DFT results

crystal; symmetry; case; theory; remark; result; experiment
L12 FePd₃; -; -; r2SCAN; -; formation energy -0.1 eV/atom; formation enthalpy = -63.99 kJ/mol (high-temperature direct synthesis calorimetry)
Ti₃AlC₂ MAX phase; -; -; optB86b-vdW; -; "isotropic shear modulus 131 GPa; isotropic Young's modulus 309 GPa; isotropic Poisson's ratio 0.184; elastic constant C11 363 GPa; elastic constant C12 78.4 GPa; elastic constant C13 73.1 GPa"; shear modulus = 124 GPa, Young's modulus = 297 GPa, Poisson's ratio = 0.2 (295 K, pulse-echo ultrasound)
cubic La₃Se₄; I4̄3d; -; BLYP; -; volume 29 Å³/atom; volume = 26.45 Å³/atom (diffraction)
C15 YFe₂; Fd3̄m; -; optB86b-vdW; -; volume 15 Å³/atom; -
C15 NbCr₂; -; -; PET-OMATPES (a learned potential that was trained on r²SCAN), at its own relaxed structure and not DFT's; -; formation energy 0.0 eV/atom; formation enthalpy = -5 kcal/mol (298 K)
monoclinic NiPS₃; C2/m; -; revPBE+D3; D3 may have made this false; formation energy -0.3 eV/atom; -
monoclinic K₃Ta₂AsSe₁₁; Cc; on the r2SCAN+rVV10 structure; G0W0@HSE06; -; calculated least direct gap 2.62 eV; -
Y₂C electride; -; -; MACE-MPA-0 (a learned potential that was trained on PBE), at its own relaxed structure and not DFT's; -; formation energy -0.3 eV/atom; -
tetragonal BiOCl; -; -; revTPSS; -; formation energy -1.3 eV/atom; formation enthalpy = -87.3 kcal/mol (298 K)
orthorhombic LuNiSi₃; Cmmm; -; HSEsol; -; Debye temperature 505 K; -
monoclinic CaV₂O₆; C2/m; on the r2SCAN structure; HSE06; it relaxed far from the starting structure; calculated least direct gap 4.53 eV; -
klockmannite CuSe; -; -; PET-MAD (a learned potential that was trained on r²SCAN), at its own relaxed structure and not DFT's; -; formation energy -0.2 eV/atom; formation enthalpy = -39.6 kJ/mol (at 298 K, by calorimetry)
B2 RhAl; -; -; r2SCAN; -; formation energy -1.2 eV/atom; formation enthalpy = -212.7 kJ/mol (powder, direct synthesis calorimetry)
cubic LaV₂Al₂₀; Fd3̄m; -; PBE; -; "longitudinal speed of sound 7.11 km/s; transverse speed of sound 4.22 km/s; Debye temperature 542 K"; Debye temperature = 430 K (CeCr2Al20-type cubic, powder, calorimetric, heat capacity)
CsInCl3; I4/m; -; r2SCAN; -; volume 32 Å³/atom; -
monoclinic Ga₂O₃; -; -; LDA; -; static dielectric constant 11; static permittivity = 10 (approximate)
orthorhombic Ba₃Ho₂P₄S₁₆; Pbcn; -; revPBE; -; "lattice constant a 19.798 Å; lattice constant b 10.594 Å; lattice constant c 12.962 Å"; a = 19.088, b = 10.248, c = 12.565 Å (293 K, diffraction, on the paper's own axes)
orthorhombic TlPbI₃; Cmcm; -; r²SCAN-L; -; volume 43 Å³/atom; volume = 40.81 Å³/atom (diffraction)
orthorhombic EuMnO₃; -; -; PBE0; -; bulk modulus 156 GPa; bulk modulus = 185 GPa (orthorhombic, 298 K, Birch-Murnaghan fit, K0' free, high-pressure synchrotron XRD)
pseudo-hollandite TlCr₅Se₈; -; -; r2SCAN; -; volume 22 Å³/atom; volume = 20.76 Å³/atom (diffraction)
LaTi2Al20; Fd-3m; -; HSEsol; -; lattice constant a 14.608 Å; a = 14.771 Å (298 K, diffraction)
chalcopyrite CuGaSe₂; -; -; r²SCAN-L; -; formation energy -0.5 eV/atom; formation enthalpy = -316.6 kJ/mol
orthorhombic HgCdSBr; Cmmm; on the r2SCAN+rVV10 structure; LAK; -; calculated band gap 0.0 eV; HgCdSBr (orthorhombic): band gap = 2.41 eV
CsBa2SnS4Cl; P21/c; -; r²SCAN0; -; formation energy -1.9 eV/atom; -